Simulation summary

When Lu3C2 in P-3m1, No. 164 is calculated with HSE06, the volume per atom is 19.6 Å³ per atom. We ran HSE06 on DyCa2S3 in P-3m1, No. 164 and found that its magnetic moment per atom is 0.68 Bohr magnetons per atom. We ran r2SCAN0 on ordered Mg0.75Hg0.25O in Pmmm, No. 47 and found that its calculated Eg^dir is 3.873 eV. We ran r2SCAN-L on Ba3ZnO in Pm-3m and found that its D(E) averaged from about 0.2 eV below to about 0.2 eV above EF is 1.020 states/eV per atom. We ran HISS on K4H3F in I4/mmm, No. 139 (P = 3 GPa) and found that its calculated Eg^dir is 5.378 eV. When Au4RhMg2 in I4/mmm, No. 139 is calculated with optB86b-vdW, the calculated E_gap is 0.00 eV. We ran mBEEF on Mg4ZnS4Te in I-4 and found that its volume per atom is 23.9 Å³ per atom. We ran PBEsol on Nb2Ti in Fd-3m, No. 227 (constrained to the TiW2 lattice) (remark: doubtful) and found that its EPC constant λ is 1.241 and its electron mean free path (EMFP) at 300 K is 1.223 nm. We ran HSE06 on HgPb3STe3 in R3m, No. 160 and found that its enthalpy of formation is -0.36 eV per atom. We ran r²SCAN on In5PdSc in P4/mmm, No. 123 and found that its phonon resistivity ρph perpendicular to c at T = 300 K is 13.87 uOhm cm, its 300 K lattice-scattering resistivity along c is 30.46 uOhm cm, its EPC constant λ is 0.407 and its electron mean free path (EMFP) at 300 K is 9.036 nm. We ran HSE06+BSE on BiGaSeO6 in P312 (on the lattice of BiGaTeO6) and found that its refractive index at 589 nm including excitonic effects is 2.523. When OsYH6 in R-3m, No. 166 is calculated with HSE06, the magnetic moment per atom is 0.12 Bohr magnetons per atom. When PdFe7 in Im-3m, No. 229 is calculated with HSE06 (remark: without LO-TO splitting), the highest Γ-point phonon frequency is 284 1/cm. When ZnCu2Br4 in P-42m, No. 111 (P = 1.5 GPa) is calculated with HSE06, the calculated E_gap is 2.81 eV. We ran LDA on SnGe5 in P3m1, No. 156 (P = 6 GPa) (remark: without LO-TO splitting) and found that its highest Γ-point phonon frequency is 306 1/cm. We ran PBEsol on o-HfO2 in Pca2_1, No. 29 (P = 5 GPa) and found that its volume per atom is 10.7 Å³ per atom. As measured, HfO2 (P21/c) at ambient pressure has a volume of 11.53 Å³/atom (diffraction). We ran AM05 on Ag2BaSiS4 in I-42m, No. 121 and found that its electron effective mass m* is 0.23 mₑ. We ran r²SCAN on Li2BiSbTe4 in P2/m and found that its enthalpy of formation is -0.55 eV per atom. We ran r²SCAN on ordered Mg0.4Zn0.6S0.2Se0.8 in R3m, No. 160 (biaxially strained by +1.6% in the (10-10) plane) and found that its lowest zone-center optical phonon frequency (negative if imaginary) is 37.17 1/cm. When Os3As2 in P-3m1, No. 164 is calculated with HSE06, the lowest zone-center optical phonon frequency (negative if imaginary) is 81.28 1/cm. We ran r²SCAN on ordered In0.5Al0.25Ga0.25As0.5Sb0.5 in Pm, No. 6 (biaxially strained by -1.5% in the (001) plane) and found that its E_strain is 4.720 meV per atom and its direction-averaged in-plane stress σip (positive for tension) is -1.784 GPa. We ran r²SCAN on HfSi2C3 in P3m1, No. 156 (remark: doubtful) and found that its electron effective mass m* is 0.70 mₑ. We ran MACE-MPA-0 (machine-learned potential) on Y2In3Al3 in Pmmm and found that its volume per atom is 22.3 Å³ per atom. We ran HSE06 on Pd2Ca3 in Immm, No. 71 and found that its D(E) averaged from about 0.2 eV below to about 0.2 eV above EF is 0.395 states/eV per atom.